{"formula": "LiMnO2", "sg": "Pmmn", "xc": "r2SCAN+rVV10", "magnetic moment per atom [μ_B/atom]": 0.00}
{"formula": "zinc-blende CdS", "sg": "F-43m", "xc": "HSEsol", "mean atomic volume [Å3/atom]": 24.6, "observed": "volume 24.81 Å³/atom (diffraction)"}
{"formula": "CoLuSb", "sg": "#216", "xc": "r²SCAN", "density [g/cm3]": 9.65, "energy above the convex hull of competing phases [meV atom⁻¹]": 239, "cohesive energy of the solid [eV/atom]": 4.44, "density of states at the Fermi level [per eV per atom]": 0.94}
{"formula": "Ba₃LiN", "sg": "#194", "xc": "r²SCAN", "formation enthalpy [eV/atom]": -0.38}
{"formula": "Rh₆Nb₂B", "sg": "#123", "xc": "r²SCAN", "formation enthalpy [eV/atom]": -0.50}
{"formula": "NiRb₂O₃", "sg": "#63", "xc": "r²SCAN", "density [g/cm3]": 3.92, "cohesive energy of the solid [eV/atom]": 3.65}
{"formula": "CdCrCl4", "sg": "I41md", "xc": "GGA-PBE", "mean atomic volume [Å3/atom]": 25.6}
{"formula": "Na2ThF6", "sg": "P321", "xc": "r2SCAN0", "formation enthalpy [eV/atom]": -3.94}
{"formula": "LaGdAu2Ge2", "sg": "P3m1", "xc": "r²SCAN", "density [g/cm3]": 10.20, "cohesive energy of the solid [eV/atom]": 4.69, "density of states at the Fermi level [per eV per atom]": 0.157}
{"formula": "Si9H", "sg": "P-3m1", "xc": "GGA-PBE", "mean atomic volume [Å3/atom]": 20.3}
{"formula": "Cs₃Sb₇", "sg": "#161", "xc": "r2SCAN+rVV10", "formation enthalpy [eV/atom]": -0.37}
{"formula": "BaTlBr₃", "sg": "#62", "xc": "r2SCAN+rVV10", "mean atomic volume [Å3/atom]": 35.4}
{"formula": "6H-caesium manganese fluoride", "xc": "HSE", "spin-alignment-induced bandgap narrowing in HSE06 [eV]": 0.99, "HSE06 band gap in the ferromagnetic state [eV]": 4.70}
{"formula": "HgBrF", "sg": "#129", "xc": "r2SCAN+rVV10", "magnetic moment per atom [μ_B/atom]": 0.00}
{"formula": "RhMnAs", "sg": "#129", "xc": "GGA-PBE", "computed energy gap [eV]": 0.00}
{"formula": "MoCuSi2", "sg": "P4/nmm", "xc": "r²SCAN", "modulus of rigidity [GPa]": 80, "Young modulus [GPa]": 209}
{"formula": "SnSrSiO₅", "sg": "#15", "xc": "HSE", "computed direct band gap [eV]": 5.27}
{"formula": "Cu2TcOCl4", "sg": "P4/m", "xc": "r2SCAN+rVV10", "mean atomic volume [Å3/atom]": 23.2}
{"formula": "PtZn₂O₄", "sg": "#74", "xc": "r²SCAN", "electronic dielectric permittivity εel (r2SCAN meta-GGA)": 5.31}
{"formula": "LiNdMg2", "sg": "Fm-3m", "xc": "r²SCAN", "remark": "4f levels left out", "computed energy gap [eV]": 0.00}
{"formula": "LiCrC₂N₄", "sg": "#58", "xc": "GGA-PBE", "mean atomic volume [Å3/atom]": 10.3}
{"formula": "cadmium thiogallate (CdGa₂S₄)", "xc": "r2SCAN+rVV10", "density [g/cm3]": 4.03, "cohesive energy of the solid [eV/atom]": 3.66, "observed": "density 4.03 g/cm³ (defect chalcopyrite)"}
{"formula": "YPb₂F₇", "sg": "#15", "xc": "r2SCANh", "formation enthalpy [eV/atom]": -3.35}
{"formula": "FeAsSe", "sg": "#31", "xc": "r²SCAN", "maximum on-site magnetic moment [μB]": 1.16, "saturation magnetization [T]": 0.00, "magnitude of the spin polarisation of the Fermi-level density of states [%]": 0.0, "energy advantage of parallel spin alignment over the best alternative arrangement [meV per magnetic atom]": -26}
{"formula": "MgFe₃O₁₀P₂", "sg": "#14", "xc": "r2SCAN+U", "magnetic moment per atom [μ_B/atom]": 0.00}
{"formula": "RhTaSi", "sg": "#62", "xc": "r²SCAN", "density [g/cm3]": 11.92, "energy above the convex hull of competing phases [meV atom⁻¹]": -151, "cohesive energy of the solid [eV/atom]": 6.91, "density of states at the Fermi level [per eV per atom]": 0.17}
{"formula": "Cd2P3I", "sg": "C2/c", "xc": "GGA-PBE", "mean atomic volume [Å3/atom]": 24.7, "observed": "Cd2P3I (Cc): volume 23.74 Å³/atom (diffraction)"}
{"formula": "RaLi₂Si₂", "sg": "#139", "xc": "r²SCAN", "formation enthalpy [eV/atom]": -0.27}
{"formula": "BiNiHf", "sg": "#216", "xc": "r²SCAN", "density [g/cm3]": 12.35, "cohesive energy of the solid [eV/atom]": 4.67, "density of states at the Fermi level [per eV per atom]": 0.558}
{"formula": "Cu₂Pt₂Ir₃Mn", "sg": "#99", "xc": "r²SCAN", "magnetic moment per atom [μ_B/atom]": 0.00}
{"formula": "wurtzite-derived Mg₂PN₃", "xc": "r²SCAN", "density [g/cm3]": 3.12, "energy above the convex hull of competing phases [meV atom⁻¹]": -244, "cohesive energy of the solid [eV/atom]": 4.65}
{"formula": "GaSrGeH", "sg": "#156", "xc": "HSE06 with spin-orbit coupling", "minimum direct gap minus fundamental gap from HSE06 with spin-orbit coupling [eV]": 0.28, "HSE06 energy gap without minus with spin-orbit interaction [eV]": 0.09}